Computed values

Within r²SCAN+rVV10, LiVS$_{2}$ (P31m, no. 157) (remark: the magnetic order is undecided) is found to have a largest atomic moment of 1.66 μB, a magnetisation of 0.13 T and a lead of parallel spins over the best other order of -3 meV per magnetic atom.
Within hybrid DFT (HSE06), Se$_{2}$S (P2/c, no. 13) is found to have a calculated least direct gap of 2.00 eV.
Within DFT (r2SCAN), HgBe4TeSe3 (R3m) is found to have a formation energy of -0.7 eV/atom.
Within DFT (r2SCAN), Ti$_{4}$Fe$_{5}$Sb$_{4}$ (P$\bar{4}$3m, no. 215) is found to have a formation energy of -0.3 eV/atom.
Measurements on Al2SiO5 (P-1) find a volume of 9.13 Å³/atom (diffraction). Al$_{2}$SiO$_{5}$ (R32, no. 155) was studied in DFT (r2SCAN), where its volume equals 10 Å³/atom.
Y$_{2}$Au$_{6}$Cd (Immm, no. 71) was studied in DFT (r2SCAN), where its net magnetic moment equals 0.0 μB/atom.
TiNb4N10 (P4/mmm) was studied in DFT (r2SCAN) (remark: the magnetic order is undecided), where its largest atomic moment equals 0.04 μB, its magnetisation equals 0.04 T and its size of the spin polarisation at Fermi level equals 17 %.
Li$_{2}$MnSi$_{2}$O$_{6}$ (Fdd2, no. 43) was studied in r²SCAN+U, where its largest atomic moment equals 4.04 μB, its magnetisation equals 0.00 T and its lead of parallel spins over the best other order equals -3 meV per magnetic atom.
Within r²SCAN+U, NaCu$_{3}$O$_{2}$ (Ibam, no. 72) (temperature: 300) is found to have a lattice thermal conductivity along c at 300 K by the Boltzmann equation in r2SCAN+U of 4.62 W/(m K).
Experimentally, GeS2 (amorphous) has a refractive index of 2.2 (at 589 nm). Within HSE06, on the structure from r²SCAN+rVV10, of the electrons alone, at long wavelengths, GeS$_{2}$ (P4$_{2}$/nmc, no. 137) is found to have a birefringence in HSE06 of 0.235 and a refractive index in HSE06 of 2.323.
Within DFT (r2SCAN), LiBe2AlS4 (I-4) (temperature: 300) is found to have a lattice thermal conductivity in its best direction at 300 K by the Boltzmann equation in r2SCAN of 39.32 W/(m K), a mean lattice thermal conductivity with one isotope of each element at 300 K by the Boltzmann equation in r2SCAN of 38.79 W/(m K), a share of the heat-carrying phonons' scattering that is by four-phonon collisions at 300 K by the Boltzmann equation in r2SCAN of 5.5 %, a free path beyond which half of the heat is carried at 300 K by the Boltzmann equation in r2SCAN of 143.3 nm, a lattice thermal conductivity along a at 300 K by the Boltzmann equation in r2SCAN of 39.32 W/(m K) and a lattice thermal conductivity along b at 300 K by the Boltzmann equation in r2SCAN of 39.32 W/(m K).
Cu$_{2}$VTe$_{2}$ (I$\bar{4}$2d, no. 122) was studied in Meep, on r²SCAN with the gap of HSE06, where its wire-grid extinction ratio at 193 nm equals 28.5 dB and its wire-grid transmittance at 193 nm equals 28 %.
Within DFT (r2SCAN), LiPd2Be13B2 (P-6m2) is found to have a formation energy of -0.2 eV/atom.
Within DFT (PBEsol), full-Heusler Fe2TiGe (Fm-3m) is found to have a formation energy of -0.6 eV/atom.
TiNbAlB6 (P-6m2) was studied in DFT (r2SCAN), where its resistivity at 300 K of a square wire 8 nm wide in r2SCAN equals 26.4 μΩ cm.
Within r²SCAN+rVV10, Rb2AgVSe4 (P42/nnm) is found to have a density of 4.69 g/cm³, an energy above competing phases of 69 meV/atom and a cohesive energy of 3.51 eV/atom.
Within DFT (r2SCAN), AlSiCN (R3m, no. 160) is found to have a volume of 10 Å³/atom.
Within DFT (r2SCAN), TiSnO$_{4}$ (Cmm2, no. 35) is found to have a density of 5.65 g/cm³, an energy above competing phases of 24 meV/atom and a cohesive energy of 5.79 eV/atom.
Within r²SCAN+rVV10, K$_{2}$ThCl$_{6}$ (Pbcn, no. 60) is found to have a density of 3.50 g/cm³, an energy above competing phases of 6 meV/atom and a cohesive energy of 4.27 eV/atom.
Within MPB, on r²SCAN with the gap of HSE06, Hf$_{7}$Sn$_{3}$O$_{20}$ (P2/c, no. 13) is found to have a shortest wavelength at which a waveguide's dispersion is anomalous of 533 nm.
Within DFT (r2SCAN), CaSnWO$_{6}$ (P312, no. 149) is found to have a bulk modulus of 106 GPa.
Within DFT (r2SCAN), Pb$_{4}$La$_{2}$O$_{7}$ (P$\bar{1}$, no. 2) is found to have a calculated Kane energy of the transition across the least direct gap of 0.04 eV.
Within r²SCAN+U, PbFe2O4 (Ama2) is found to have a formation energy of -1.5 eV/atom.
NaGa$_{4}$N$_{4}$H (P3m1, no. 156) was studied in hybrid DFT (HSE06), where its net magnetic moment equals 0.0 μB/atom.
Rb$_{2}$Ba$_{2}$FeNb$_{3}$O$_{12}$ (R3m, no. 160) was studied in PBEsol+U, for one domain at 0 K, where its size of the longitudinal piezoelectric coefficient d along c equals 18.2 pC/N.
the V$_{2}$MoH(102) surface (I$\bar{4}$m2, no. 119) was studied in DFT (r2SCAN), where its surface energy equals 2.6 J/m2.
Ag$_{4}$PbP$_{12}$ (P2$_{1}$/c, no. 14) was studied in DFT (r2SCAN), where its volume equals 20 Å³/atom.
BaBe8As2P4 (I-4m2) was studied in Boltzmann equation in r²SCAN+rVV10, where its share of the lattice thermal conductivity that is tunnelling between modes at 300 K by the Boltzmann equation in r2SCAN equals 4.66 % and its mean width of the phonons, as a share of their frequency, in r2SCAN with dispersion forces at 300 K equals 1.3 %.
When CeO2 (Fm-3m) is measured, the band gap is 3.2 eV (approximate value). Within HSE06+D3, fluorite CeO$_{2}$ (spin-restricted) is found to have a calculated band gap of 3.7 eV.
ScAlO$_{3}$ (R3m, no. 160) was studied in hybrid DFT (HSE06), where its calculated least direct gap equals 6.28 eV.
RhSnSbO$_{6}$ (Cmmm, no. 65) was studied in DFT (r2SCAN), where its lattice thermal conductivity in its best direction at 300 K by the Boltzmann equation in r2SCAN equals 43.21 W/(m K).
Within DFT (r2SCAN), BSO$_{4}$F (P3, no. 143) is found to have an electronic permittivity of 2.21, a lowest optical vibration at Γ of -73 cm⁻¹ and a highest vibration at Γ, with the longitudinal shift of 1456 cm⁻¹.